When tetragonal strontium tungstate is calculated with RPBE, the static ε_r is 11. Experiment gives it a static permittivity of 7.9 (ceramic, microwave frequency).

When sanbornite (barium disilicate) is calculated with PBE0, the static ε_r is 8. In experiments on it, the static permittivity is 6.7 (polycrystal, 92% dense, Hakki-Coleman resonator).

When indium phosphide is calculated with PBEsol, the static ε_r is 14. As measured, it has a static permittivity of 12.6 (cubic).

When boron carbide (Cm) is calculated with r²SCAN+rVV10, the static ε_r is 8. Experimentally, B4C (rhombohedral, R-3m) has a static permittivity of 10.

We ran r²SCAN+rVV10 on magnesium aluminate spinel and found that its static ε_r is 8. As measured, MgAl2O4 (Fd-3m) has a static permittivity of 8.14 (cubic spinel, ceramic, Hakki-Coleman dielectric resonator).

We ran PBE on pyrite iron disulfide and found that its static ε_r is 27. Measurements on it find a static permittivity of 24.11.

We ran HSE06 on double perovskite Ba2MgWO6 (Fm-3m) and found that its static ε_r is 22. Experiment gives it a static permittivity of 19 (complex perovskite, at microwave frequency).

We ran PBE on terbium phosphate (I41/amd) and found that its static ε_r is 9. Experimentally, it has a static permittivity of 8.5 (ceramic, microwave frequency).

We ran B3LYP on yttrium aluminum garnet (YAG) and found that its static ε_r is 12. Experimentally, it has a static permittivity of 10.6 (garnet, single crystal, 289 K, at 20.2 GHz).

When MnNb2O6 (Pbcn) is calculated with HSE06+D3 (remark: D3 may have made this false), the static ε_r is 22. As measured, MnNb2O6 (Pbcn) has a static permittivity of 20.9 (ceramic, at 6.8 GHz).

We ran r²SCANh on K2NiF4-type strontium orthotitanate and found that its static ε_r is 55. Experiment gives it a static permittivity of 37 (ceramic, microwave frequency).

When zinc molybdate (P-1) is calculated with revPBE+D3 (remark: D3 may have made this false), the static ε_r is 9. When it is measured, the static permittivity is 8.67 (ceramic, microwave frequency).

We ran PBEsol on Ba3V4O13 (C2/c) and found that its static ε_r is 10. Experiment gives Ba3V4O13 (C2/c) a static permittivity of 9.6 (polycrystal, microwave dielectric measurement).

We ran r2SCAN on barium tetratitanate (Pmmn) and found that its static ε_r is 46. Experimentally, it has a static permittivity of 38 (polycrystal, microwave measurement at 6-7 GHz).

When CdCl2-type cobalt chloride is calculated with HSEsol, the static ε_r is 5.

When kyawthuite (BiSbO4) (C2/c) is calculated with revPBE, the static ε_r is 20. In the lab, it shows a static permittivity of 19.3 (powder, microwave dielectric measurement).